- 33R-silicon carbide (No. 160): DFT (PBE) volume per atom 10.5 Å³/atom; vs expt.: SiC (P3m1): volume 10.34 Å³/atom (diffraction)
- CGe3Si3Sn (No. 25): GFN1-xTB (tight binding) volume per atom 20.1 Å³/atom
- Cd5O6Zn (No. 164), +4.5% biaxial strain parallel to (0001): PBE+D4 volume per atom 13.3 Å³/atom
- Ge5Si3 (No. 25): r2SCAN meta-GGA volume per atom 21.7 Å³/atom
- rock-salt cupric oxide, at 12 GPa: r2SCAN meta-GGA volume per atom 8.7 Å³/atom; vs expt.: CuO (C2/c) at ambient pressure: volume 9.85 Å³/atom (diffraction)
- B7N8Sc (No. 44): rev-vdW-DF2 volume per atom 9.6 Å³/atom
- Au2Sb2Zn (No. 139): PET-MAD-S 1.6 (machine-learned potential) volume per atom 22.8 Å³/atom
- GeIrPdSi (No. 6): DFT-LDA volume per atom 14.7 Å³/atom
- β-manganese pyrovanadate (No. 12), [010] axis strained uniaxially by -1.2%: vdW-DF volume per atom 13.1 Å³/atom; vs expt.: unstrained Mn2V2O7 (C2/m): volume 12.85 Å³/atom (diffraction)
- GaAl2As3 (P3m1): PET-MAD-S 1.6 (machine-learned potential) volume per atom 22.9 Å³/atom
- rock-salt zirconium nitride (No. 225): r2SCAN meta-GGA volume per atom 12.1 Å³/atom; vs expt.: volume 11.99 Å³/atom (diffraction)
- In4Se3S (P3m1): PBE+D3(BJ) volume per atom 28.6 Å³/atom
- BaO6PbZr2 (No. 123), +0.5% biaxial strain parallel to (001): DFT-LDA volume per atom 14.2 Å³/atom
- Ga4TeSe2S (P3m1): PBE+D3(BJ) volume per atom 24.9 Å³/atom
- CeS6Sr2W (No. 123), at 8 GPa: SevenNet-0 (machine-learned potential) volume per atom 23.2 Å³/atom
- Pb2ZrTiO6 (PZT 50/50) (No. 99): DFT (PBEsol) volume per atom 13.5 Å³/atom